Within r2SCAN, VPO5 (P42/mbc) (+2% uniaxial strain along [001]) is found to have a theoretical direct band gap of 2.094 eV.
Within HSE06, MgSbSe2I (#12) is found to have a theoretical direct band gap of 1.943 eV.
CO2 (carbon dioxide) (#136) (P = 4 GPa) was studied in HSE06, where its theoretical direct band gap equals 9.262 eV.
Bi3SbS2Te4 (#160) was studied in rev-vdW-DF2, where its theoretical direct band gap equals 0.432 eV.
CdCl3 (#5) was studied in optB88-vdW, where its theoretical direct band gap equals 2.745 eV.
Within HSE06@PBE, In3Ga2AlP6 (Pm) is found to have a theoretical direct band gap of 1.896 eV.
Within r2SCAN, AgGaO2 (silver gallium oxide) (#33) (+0.5% (100) biaxial strain) is found to have a theoretical direct band gap of 0.743 eV. In experiments on unstrained AgGaO2 (Pna21), the band gap is 2.19 eV (powder).
Within SCAN+rVV10, NaBe4P3 (R-3m) (on the lattice of NaBe4As3) is found to have a theoretical direct band gap of 2.218 eV.
Within MGGAC, Lu3CuGeS7 (P63) (at 10 GPa) is found to have a theoretical direct band gap of 2.424 eV.
CsKBa2Sb2 (#187) was studied in HSE06, where its theoretical direct band gap equals 1.142 eV.
cubic perovskite lead titanate was studied in HSE06, where its theoretical direct band gap equals 2.751 eV and its median of the energy distribution of optical transitions equals 6.625 eV.
Within B3LYP, KLaTi2O6 (#38) (initial space group Cm) is found to have a theoretical direct band gap of 3.936 eV.